First-principles data

HfZr2NbO8 (I-4) was studied in WC (remark: doubtful: it includes the strain energy of another functional's geometry), where its E$_{form}$ equals -3.3 eV/atom.
Within PBE, orthorhombic TiTaWMo (Cmm2, orthorhombic) (under biaxial strain of -1.6% in the (010) plane) is found to have a near-Fermi-level density of states (DOS, window half-width ≈ 0.2 eV) of 1.080 states/eV per atom, an E(ε) − E(0) of 6.880 meV/atom and a mean in-plane stress (negative in compression) of -4.649 GPa.
trigonal ordered Sn$_{0.375}$Ge$_{0.375}$Si$_{0.25}$ (P3m1, trigonal) (under biaxial strain of +0.5% in the (11$\bar{2}$0) plane) was studied in PBEsol, where its length of lattice vector a equals 4.201 Å, its c equals 13.87 Å, its volumetric mass density equals 4.955 g/cm^3, its average nearest-neighbor distance ⟨d$_{NN}$⟩ equals 2.535 Å, its shortest Si–X distance (X in the first shell) equals 2.380 Å and its maximum first-shell bond length around silicon equals 2.587 Å.
tetragonal InAl$_{2}$As$_{3}$ (I$\bar{4}$m2, tetragonal) was studied in LDA, where its Hill-averaged shear modulus G$_{H}$ equals 35.78 GPa, its modulus of elasticity (Hill average) equals 91.71 GPa, its C$_{11}$ equals 126.0 GPa, its C$_{12}$ equals 31.15 GPa and its C$_{13}$ equals 54.09 GPa.
Zn₂AsBr (R3̄m, no. 166) was studied in rSCAN, where its computed band-gap energy equals 0.0 eV.
Within PW91, a two-dimensional crystal of Ge$_{2}$P$_{2}$Te (+2.4% in-plane biaxial strain) is found to have a near-Fermi-level density of states (DOS, window half-width ≈ 0.2 eV) of 0.418 states/eV per atom, an E(ε) − E(0) of 12.61 meV/atom and an average in-plane stress σ$_{2D}$ (+ tensile, − compressive) of 3.431 N/m.
orthorhombic Li$_{8}$SiGeO$_{8}$ (Amm2, orthorhombic) was studied in HSE06@PBE, where its computed band-gap energy equals 6.5 eV.
Within r2SCAN, trigonal MgCdZn$_{2}$O$_{4}$ (P3m1, trigonal) (under biaxial strain of +0.75% in the (0001) plane) is found to have a length of lattice vector a of 3.338 Å, a c of 21.56 Å, a volumetric mass density of 5.290 g/cm^3, an average nearest-neighbor distance ⟨d$_{NN}$⟩ of 2.005 Å, a shortest Cd–X distance (X in the first shell) of 2.149 Å and a maximum first-shell bond length around cadmium of 2.232 Å.
Within r2SCAN, hexagonal MgB$_{2}$ is found to have a bulk modulus of 155 GPa. In the lab, it shows a bulk modulus of 151 GPa (X-ray powder diffraction in diamond anvil cell).
LiRh2As (Fm-3m) (at 3 GPa) was studied in PET-OMat-S (machine-learned potential), where its wavenumber of the lowest-lying optical phonon at the Brillouin zone centre (negative if imaginary) equals 178.8 1/cm.
rhombohedral PbBi$_{2}$TiO$_{6}$ (R32, rhombohedral) (pressurized to 6 GPa) was studied in PBE, where its atomic volume equals 16 Å³/atom.
Within HSE06@PBE, orthorhombic ordered Hf$_{0.75}$Zr$_{0.25}$O$_{2}$ (Amm2, orthorhombic) (uniaxially strained by +2% along [001]) is found to have a computed band-gap energy of 6.5 eV.